* Sr2MnZnO2SeS (P3m1, #156): HSE net magnetic moment μ 0.62 μ_B/atom
* Ti2Se (P63/mmc, #194): HSE volume 17.2 Å³ per atom [experimental value: Ti2Se (Pnnm): volume = 16.46 Å³/atom (diffraction)]
* V2CrRh9 (P4/mmm): r²SCAN elastic stiffness constant C13 183.4 GPa, elastic stiffness constant C33 415.5 GPa, elastic stiffness constant C44 199.0 GPa, largest local magnetic moment (spin contribution) 2.758 μB, Poisson's ratio from the Hill-averaged bulk and shear moduli 0.244, longitudinal wave speed c_L in a polycrystal 6.538 km/s
* C16H30Si2 (P-1, #2), under 2 GPa pressure: GGA-PBEsol hole effective mass (harmonic mean over directions) 2.667 m0
* CoPt3Ni2Si3 (Imm2, #44), under uniaxial strain of +1% in the [001] direction: r²SCAN DOS within ~0.2 eV of E_F 0.640 states/eV per atom, E(ε) − E(0) 0.750 meV/atom, uniaxial stress σ (positive in tension) 1.617 GPa
* Si4CSn3 (Pmm2, #25), -1% isotropic strain within the (001) plane: r²SCAN longest Si bond length in the first coordination shell 2.549 angstrom, strain perpendicular to the (001) plane 0.805 %
* Li3AsO4 (P-43n, #218): HSE volume 10.2 Å³ per atom
* O (P41212, #92): BEEF-vdW net magnetic moment μ 1.00 μ_B/atom